| Compound | Symmetry | Functional | Remark | Highest phonon wavenumber at q = 0 (without LO–TO splitting) [1/cm] | experiment |
|---|---|---|---|---|---|
| indium sulfide | Pbcn, orthorhombic | r2SCAN+rVV10 | without LO-TO splitting | 366 | In2S3 (tetragonal defect spinel, I41/amd): highest zone-centre phonon = 367 cm⁻¹ (Raman scattering) |
| LiSbSe2 | Fd-3m | DFT (r2SCAN) | without LO-TO splitting | 239 | - |
| PbCuScS3 | P21/m, monoclinic | DFT (r2SCAN) | without LO-TO splitting | 311 | - |
| Rb2Ti3O7 | C2/m, monoclinic | DFT (r2SCAN) | without LO-TO splitting | 899 | - |
| MgAs2O6 | P-31m, trigonal | DFT (r2SCAN) | without LO-TO splitting | 753 | - |
| CsLiCl2 | P4/nmm, tetragonal | r2SCAN+rVV10 | without LO-TO splitting | 386 | - |
| PdPtSn2Se2 | P21, monoclinic | r2SCAN+rVV10 | without LO-TO splitting | 217 | - |
| thallium tetrafluoroaluminate | I4/mcm, tetragonal | hybrid DFT (HSE06) | without LO-TO splitting | 650 | - |
| NaMgAs | P4/nmm, tetragonal | hybrid DFT (HSE06) | without LO-TO splitting | 316 | - |
| silver bismuth sulfide | C2/c, monoclinic | DFT (r2SCAN) | without LO-TO splitting | 274 | - |
| sodium orthoniobate | C2/m, monoclinic | DFT (r2SCAN) | without LO-TO splitting | 774 | - |
| Pb2(BO3)F | P63/m | DFT (r2SCAN) | without LO-TO splitting | 1344 | - |
| KMg2Cd2As3 | P-4m2, tetragonal | DFT (PBEsol) | without LO-TO splitting | 265 | - |
| Na2LiAlF6 | Fm-3m, cubic | r2SCAN+rVV10 | without LO-TO splitting | 637 | - |
| sodium aluminate | I-42d, tetragonal | DFT (r2SCAN) | without LO-TO splitting | 810 | - |
| TlAsTe2 | R-3m | DFT (r2SCAN) | without LO-TO splitting | 159 | - |